First-principles data

Formula; Symmetry; Case; Theory; Remark; Result; experimental value
PtCu3; Pm-3m, #221; -; PBEsol; doubtful; mean carrier speed at the Fermi energy 5.909 10⁵ m/s; -
cubic barium metaplumbate; Pm-3m, #221; -; PBE; -; "Hill shear modulus 63.38 GPa; polycrystalline Young's modulus (Hill) 154.3 GPa; elastic constant C11 194.5 GPa; elastic constant C12 39.15 GPa; elastic constant C44 55.30 GPa; νH 0.217"; -
Ga5InAs6; P3m1, #156; -; rSCAN; -; reciprocal of the direction-averaged inverse hole effective mass 0.125 m₀; -
cubic sodium tantalate; -; -; r2SCAN+SOC; -; volume 12.3 Å3/atom; volume = 12.15 Å³/atom (diffraction)
ordered Cd0.2Hg0.8S; R3m, #160; biaxially strained by -2.4% in the (0001) plane, cell otherwise fixed; Stillinger-Weber (force field); -; "strain energy 14.55 meV/atom; mean in-plane stress (negative in compression) -4.042 GPa"; -
HfSi6C7; R3m, #160; -; MACE-MPA-0 (machine-learned potential); -; volume 11.4 Å3/atom; -
ordered Na1.5Li1.5Sb; P3m1, #156; -; PET-MAD-S 1.6 (machine-learned potential); -; volume 24.5 Å3/atom; -
ScCuZr2O6; I-42m, #121; -; SevenNet-l3i5 (machine-learned potential); without LO-TO splitting; highest Γ-point phonon frequency 799 cm-1; -
PbLiOF; P4/nmm; -; PBE; -; reciprocal of the direction-averaged inverse hole effective mass 1.206 m₀; -
ordered In0.5Ga1.5O3; Cm, #8; -2% isotropic strain within the (010) plane; PET-OMat-S (machine-learned potential); -; "strain energy 8.531 meV/atom; mean in-plane stress (negative in compression) -5.790 GPa"; -
ordered W0.5Mo0.5Se2; P-6m2, #187; -; rev-vdW-DF2; -; volume 20.6 Å3/atom; -
TiGeSi2O8; P3m1, #156; fixed SnGeSi2O8 cell; PBE0; -; theoretical min. direct gap 6.877 eV; -